Calculated properties

Cr2AuSe4 (space group Fd-3m) by HSE03 → magnetic moment 0.8 μB/atom
Ga5Al3TeSe7 (space group P3m1) by SCAN → hole mass (harmonic mean over directions) 0.267 m_e
InBSb2 (space group P3m1) by r2SCAN → density 6.101 g/cm³, mean distance to the nearest neighbour 2.549 Å, lattice constant a 3.703 Å, lattice constant c 16.92 Å, mean distance from the Sb site to its first shell of neighbours 2.507 Å
Fe5Ir (space group Cmmm) by MACE-MPA-0 (machine-learned potential) → formation energy 0.0 eV/atom
C4N5S3 (space group P-1), at 4 GPa by r²SCAN+D3(BJ) → volume 12 Å³/atom [experiment: C4N5S3 (P-1) at ambient pressure: volume = 13.91 Å³/atom (293 K, diffraction)]
La3Cr2N6 (space group I4/mmm), no spin by r²SCAN+rVV10 (remark: doubtful: it includes the strain energy of another functional's geometry) → energy relative to the ferromagnetic start 215.6 meV per Cr atom
BaSrZr2O6 (space group Amm2), (100) biaxial strain, ε = -1% by PBEsol (remark: doubtful: the result may have an error that comes from the set-up or the analysis) → hole mass (harmonic mean over directions) 1.367 m_e
NbRh2Zn (space group I4/mmm), +3.6% [001]/[110] shear strain by r2SCAN → density of states within about 0.2 eV of the Fermi level 0.355 states/eV per atom, mean Fermi velocity 5.825 10⁵ m/s, energy relative to the unstrained cell 6.426 meV/atom, shear stress 3.888 GPa
SnNiIn2 (space group P3m1) by PET-OMat-S (machine-learned potential) → shear modulus (Hill average) 3.05 GPa, Young's modulus (Hill average) 8.94 GPa, elastic constant C11 40.31 GPa, elastic constant C12 38.41 GPa, elastic constant C13 43.24 GPa, elastic constant C33 76.12 GPa
sodium thiophosphate (space group Pmn21) by LDA (remark: doubtful: it includes the strain energy of another functional's geometry) → formation energy -0.9 eV/atom
B1 rubidium fluoride by GW (G0W0 from PBE) → theoretical band gap 9.0 eV [experiment: band gap = 10.3 eV]
Ti8Cd (space group I4/mmm) by r2SCAN → volume 18 Å³/atom
Sn5SSe3Te (space group R3m) by PET-OMat-S (machine-learned potential) → formation energy -0.4 eV/atom
andalusite (Al2SiO5), +3.6% [100]/[001] shear strain by optPBE-vdW → hole mass (harmonic mean over directions) 3.300 m_e
Y3Au2Ag3 (space group P-62m) by SevenNet-l3i5 (machine-learned potential) → lowest optical phonon at the zone centre (negative if imaginary) 56.30 cm⁻¹
Y3Sb2Te (space group P-3m1) by OFR2 → density of states within about 0.2 eV of the Fermi level 0.302 states/eV per atom
La2AlSi2 (space group Immm) by GAM → volume 21 Å³/atom
AgTe2O5 (space group C2/c) by r²SCAN+D3(BJ) → density 6.173 g/cm³, mean distance to the nearest neighbour 1.921 Å, lattice constant a 12.55 Å, lattice constant b 5.338 Å, lattice constant c 7.811 Å, β of the conventional cell 114.4 °
TiCoCu (space group I4mm), (001) biaxial strain, ε = +2.4% by PBEsol → lattice constant a 3.106 Å, lattice constant c 7.833 Å, density 7.488 g/cm³, mean distance to the nearest neighbour 2.514 Å, shortest distance from Ti to its first shell of neighbours 2.503 Å, longest distance from Ti to its first shell of neighbours 3.106 Å
manganese aluminum boride MAB phase (space group Cmmm), -1% uniaxial deformation along [001] by HSE06 → magnetic moment 0.2 μB/atom
LiZrNiIn (space group P4/nmm) by PBEsol+DMFT → largest lasting moment of a d shell in the paramagnet 0.068 μB, largest instantaneous moment of a d shell 1.055 μB, mass enhancement of the quasiparticles 1.113
Al7PAs2Sb4 (space group R3m), at 4 GPa by evGW0@PBEsol → theoretical smallest direct gap 1.264 eV
LuCoC2 (space group P4/nmm) by r2SCAN → volume 11 Å³/atom
GdAgOSe (space group P4/nmm) by DSH → theoretical band gap 2.3 eV